Calculated properties

cubic elpasolite Cs2KMnF6 / SCAN / formation energy from the elements -3.06 eV per atom
trigonal Pb5Ge3O11 in P3, #143 / SCAN / volume 17.1 Å3/atom; vs experimental value: volume = 16.95 Å³/atom (298 K, diffraction)
Sr3Cu2Sc2O5S2 in I4/mmm / B3LYP / volume 16.0 Å3/atom; vs experimental value: volume = 15.42 Å³/atom (diffraction)
zero-dimensional perovskite Cs4PbBr6 in R-3c / revPBE+D3 / computed E_g^dir 4.00 eV; vs experimental value: optical gap = 3.9 eV (Pb2+ A-band transition energy)
orthorhombic PdSe2 / revPBE (remark: it relaxed far from the starting structure; the highest polar mode's) / zone-center TO phonon frequency 240 cm⁻¹
Ba2SmInTe5 in Cmc21, on the r2SCAN+rVV10 structure / CAM-B3LYP (remark: 4f levels left out) / computed E_g^dir 3.71 eV
monoclinic Sn2P2Se6 in P2_1/c, #14 / PBE+D3 / unit-cell parameter a 6.816 angstrom / b 7.588 angstrom / c 11.555 angstrom / crystallographic angle β 124.62 degrees; vs experimental value: a = 6.808, b = 7.682, c = 11.667 Å (single crystal, 293 K, single-crystal X-ray diffraction, on the paper's own axes)
trigonal Na2SO3 in P-3, #147 / RPBE / unit-cell parameter a 5.634 angstrom / c 6.459 angstrom; vs experimental value: a = 5.45, c = 6.14 Å (G3_2)
Ba3NiTa2O9 in P-3m1 / B3LYP / computed E_g^dir 5.30 eV
Ni3S4 in Fd-3m / optB86b-vdW / formation energy from the elements -0.46 eV per atom; vs experimental value: formation enthalpy = -301.11 kJ/mol (298 K)
antifluorite Na2Te / DFT (PBEsol) / volume 31.9 Å3/atom; vs experimental value: volume = 32.42 Å³/atom (diffraction)
rock-salt PbSe in Fm-3m / RPBE (remark: of the electrons alone, at long wavelengths) / refractive index n 4.24 / birefringence δ 0.000; vs experimental value: refractive index = 4.59 (at 3000 nm, 298 K, reflection coefficient)
rock-salt AgCl / vdW-DF3-opt2 / isotropic shear modulus 8.04 GPa / polycrystalline elastic modulus E 23.0 GPa / Poisson's ratio (polycrystalline average) 0.427 / c11 74.4 GPa / c12 41.3 GPa / c13 41.3 GPa; vs experimental value: shear modulus = 8.1 GPa (rocksalt), Young's modulus = 20 GPa, Poisson's ratio = 0.41 (cerargyrite), C11 = 60.1 GPa (NaCl type, single crystal, 298 K), C12 = 36 GPa (single crystal, 298 K)
Pb2NbO2(SeO3)2Cl in P21 / r2SCAN+D4 / formation energy from the elements -1.61 eV per atom
MgCu2-type HfMo2 / B3LYP / total magnetic moment per atom 0.00 μB/atom
zinc-blende BAs / DFT (PBE) / static relative permittivity 9.9
orthorhombic BaCoF4 in Cmc2_1, #36 / r2SCANh / volume 14.8 Å3/atom; vs experimental value: volume = 15.11 Å³/atom (296 K, diffraction)
hexagonal BaSn5 in P6/mmm, #191 / r2SCAN+rVV10 / formation energy from the elements -0.33 eV per atom
cubic Cr in Im-3m, #229 / RPBE / spin moment of chromium 1.43 Bohr magnetons; vs experimental value: ordered moment = 0.59 μB (bcc, for Cr, antiferromagnetic state)
MgAl2O4 spinel / DFT (PBE) / unit-cell parameter a 8.169 angstrom; vs experimental value: a = 8.085 Å (cubic spinel, ceramic, 300 K, powder XRD)
tetragonal UAs2 in P4/nmm, #129 / r2SCAN+rVV10 / volume 21.6 Å3/atom; vs experimental value: volume = 21.15 Å³/atom (diffraction)
tetragonal Pb3O4 / r2SCANh / volume 18.6 Å3/atom; vs experimental value: volume = 18.20 Å³/atom (293 K, diffraction)
orthorhombic K3SbS4 / r2SCAN+D3 (remark: without LO-TO splitting) / highest Γ-point phonon frequency 379 cm⁻¹; vs experimental value: highest zone-centre phonon = 390 cm⁻¹ (powder, Raman)
orthorhombic LiMgVO4 in Cmcm, #63 / DFT (PBE) / unit-cell parameter a 5.691 angstrom / b 8.663 angstrom / c 6.285 angstrom; vs experimental value: a = 5.628, b = 8.612, c = 6.238 Å (293 K, diffraction, on the paper's own axes)
Ag8GeS6 in Pna21 / RPBE (remark: it relaxed far from the starting structure) / formation energy from the elements -0.12 eV per atom; vs experimental value: formation enthalpy = -287.9 kJ/mol, or -0.1989 eV/atom (powder, 298 K, EMF with Ag4RbI5 solid electrolyte)
monoclinic La2Ti2O7 in P2_1, #4, based on the r2SCAN crystal structure / DD-r2SCANH with spin-orbit coupling / computed E_gap 5.03 eV; vs experimental value: band gap = 3.8 eV (monoclinic perovskite)
cubic LaV2Al20 in Fd-3m, #227 / rev-vdW-DF2 / unit-cell parameter a 14.568 angstrom; vs experimental value: a = 14.622 Å (CeCr2Al20-type cubic, powder, 300 K, X-ray diffraction)
monoclinic Cu2GeS3, based on the r2SCAN crystal structure / r2SCAN0 / computed E_gap 2.04 eV; vs experimental value: band gap = 1.59 eV (exciton photoluminescence)
half-Heusler LaPdBi / HSE06, corrected for spin-orbit coupling / computed E_g^dir 0.70 eV
hcp Co in P63/mmc / vdW-DF-cx / longitudinal acoustic velocity (v_L) 6.52 km s⁻¹ / shear wave velocity 3.56 km s⁻¹ / Debye temperature 539 K; vs experimental value: longitudinal speed of sound = 5.73 km/s (298 K), transverse speed of sound = 3000 m/s, Debye temperature = 445 K (calorimetric, low-temperature limit)
geikielite (MgTiO3) in R-3, #148 / BEEF-vdW / isotropic shear modulus 85.8 GPa / polycrystalline elastic modulus E 218 GPa / Poisson's ratio (polycrystalline average) 0.269 / c11 312 GPa / c12 125 GPa / c13 76.3 GPa
cubic YbB6 in Pm-3m, #221 / DFT (r2SCAN) / formation energy from the elements -0.49 eV per atom